With DFT (LDA), we obtain for HfZrPtS6 [#156] (remark: doubtful: the gap is so narrow that the bands may be inverted) a hole mass (harmonic mean over directions) of 0.725 m_e.
With rVV10, we obtain for alpha-Bi2Se3 (uniaxially strained by +2.4% along [11-20]) (remark: without LO-TO splitting) a highest zone-center phonon frequency of 166 cm-1. When unstrained Bi2Se3 (rhombohedral, R-3m) is measured, the highest zone-centre phonon is 174 cm⁻¹ (Raman spectroscopy).
With AM05, we obtain for IrPt5Ni3 [#157] a theoretical band gap of 0.00 eV.
Calculations on MgSnO3 [#38] with MACE-MPA-0 (machine-learned potential) yield a highest zone-centre vibration of the computed cell of 698.4 cm⁻¹.
Calculations on HfSn2O6 [#162] with RPA@r²SCAN yield a formation energy of -2.45 eV/atom.
With MACE-MPA-0+D3(BJ) (machine-learned potential), we obtain for InGaO3 [#36] (uniaxially strained by -0.75% along [100]) a volume of 12.8 Å³/atom. As measured, unstrained InGaO3 (P63/mmc) has a volume of 11.42 Å³/atom (diffraction).
With DFT (r2SCAN), we obtain for wurtzite CdO [#186] a lowest optical phonon at the zone centre (negative if imaginary) of 58.10 cm⁻¹, a mean lattice thermal conductivity at 300 K of 14.89 W/(m K), a lattice thermal conductivity across the c axis at 300 K of 12.74 W/(m K), a lattice thermal conductivity along the c axis at 300 K of 19.18 W/(m K) and a mean lattice thermal conductivity at 300 K with a single isotope of each element of 15.41 W/(m K).
With DFT (PBEsol), we obtain for ordered Sb1.5P1.5AsAl [#44] (remark: without LO-TO splitting) a highest zone-center phonon frequency of 418 cm-1.
With SOGGA11, we obtain for Sc2InAuO6 [#2] (remark: doubtful) a hole mass (harmonic mean over directions) of 3.478 m_e.
Calculations on cristobalite-type PNO [#24] with revM11 yield a theoretical band gap of 12.19 eV.
With DFT (PBEsol), we obtain for FeCu2Ga4 [#139] ((100) biaxial strain, ε = -2%) a volume of 13.4 Å³/atom.
Calculations on Ag2CdVTe4 [#121] (uniaxially strained by -1% along [001]) with DFT (r2SCAN) yield a mean transverse strain of 0.416 %.
With DFT (r2SCAN), we obtain for BaAuSn [#187] (remark: doubtful: it relaxed to a cell whose proportions differ from the given one's by over 8%) a formation energy of -0.79 eV/atom.
With DFT (LDA), we obtain for AlBN2 [#115] (under an applied pressure of 2.5 GPa) a volume of 7.8 Å³/atom.
With BEEF-vdW, we obtain for Sc2RuIr [P4/mmm] a lowest optical phonon at the zone centre (negative if imaginary) of 127.4 cm⁻¹.
With DFT (PBEsol), we obtain for B3PAsSb [P3m1] a lowest optical phonon at the zone centre (negative if imaginary) of 101.3 cm⁻¹, a mean electronic relative permittivity of 10.36, a mean linear thermal expansion coefficient at 300 K of 3.981 10⁻⁶/K, a thermal expansion coefficient across the c axis at 300 K of 4.184 10⁻⁶/K, a thermal expansion coefficient along the c axis at 300 K of 3.572 10⁻⁶/K and a mean Grüneisen parameter at 300 K of 0.798.